DFT results

compound  symmetry  case  lab value  functional  computed minimum vertical band gap [eV]
cubic VInSr2O6  Fm-3m, #225  -  -  PBE0  3.924
trigonal ordered ZnS0.5Se0.5  P3m1, #156  (0001) biaxial strain, ε∥ = +3%, ε⊥ = 0  -  HSE06@PBE  2.361
cubic SnRb2I6  -  -  -  r²SCAN  0.353
rhombohedral TiBaO3  -  under an applied pressure of 4 GPa  TiBaO3 (tetragonal, P4mm) at ambient pressure: smallest direct gap 3.13 eV (single crystal, 298 K, from k^2 extrapolation, optical absorption edge)  HSEsol  4.088
BaSrHf2O6  P4/mmm  -1.5% biaxial strain in the (001) plane  -  HSE06@PBE  5.666
hexagonal BiTeCl  P6_3mc, #186  -  band gap 0.7 eV (polar hexagonal layered, optical spectroscopy)  HSEsol  1.772
BaZrO3  Cmmm  on the lattice of PbZrO3  unstrained BaZrO3 (cubic perovskite, Pm-3m): smallest direct gap 4.86 eV (UV-visible transmittance)  HSE06@PBE  5.202
monoclinic ordered GaP0.5As0.5  Pm, #6  (010) biaxial strain, ε∥ = +2.4%, ε⊥ = 0  GaP0.5As0.5 (alloy, F-43m): smallest direct gap 2.04 eV (polycrystal, 1e+17 carriers per cm³, 300 K, electroreflectance)  HSE06@PBE  1.565
trigonal Ag3KO2  P-3m1, #164  -  -  revPBE  1.403
SnSiO4  Cmmm  +3% biaxial strain in the (001) plane  -  HSE06@PBE  3.559
double perovskite AgCs2SbCl6  Fm-3m, #225  -  -  LAK  2.906
ordered In0.5Ga0.5NbS2Se2  -  freestanding sheet  -  HSE  0.684